r2SCAN+D4 predicts that trigonal Bi2Ge2Te5 has a volume per atom of 31 A^3/atom.

r²SCAN predicts that ScBN2 (space group I-42d) has a volume per atom of 9 A^3/atom.

r²SCAN predicts that calcium diantimonide (CaSb2) (space group P2_1/m) has a volume per atom of 29 A^3/atom.

r2SCAN+rVV10 predicts that Sn16ICl8F55 (space group P4mm) has a volume per atom of 17 A^3/atom.

r2SCAN+U gives CsMnF5 (space group Immm) a volume per atom of 16 A^3/atom.

r2SCAN+rVV10 predicts that TiOsS2I2 (space group Imm2) has a volume per atom of 24 A^3/atom.

r2SCAN+rVV10 predicts that Hf2NbO6Br (space group Ama2) has a volume per atom of 15 A^3/atom.

r2SCAN+U predicts that TiV2O6 (space group Pmn2_1) has a volume per atom of 10 A^3/atom.

GGA-PBE gives Ba2MnCl6 (space group Fm-3m) a volume per atom of 26 A^3/atom.

r2SCAN+rVV10 predicts that PbS (space group R3) has a volume per atom of 29 A^3/atom. Measurements on PbS (Fm-3m) find a volume of 26.15 Å³/atom (diffraction).

r2SCAN+U gives LiAlV4O6 (space group C2/m) a volume per atom of 10 A^3/atom.

r2SCAN+rVV10 predicts that Ba4SnSbI (space group Imma) has a volume per atom of 56 A^3/atom.

r²SCAN gives RbLaHf2O6 (space group I-42m) a volume per atom of 14 A^3/atom.

r2SCAN+rVV10 gives BaCuVSe4 (space group Ama2) a volume per atom of 27 A^3/atom.

r²SCAN gives MnNiPdZn2 (space group P2/m) a volume per atom of 13 A^3/atom.

r²SCAN gives WMnP (space group Pnma) a volume per atom of 13 A^3/atom.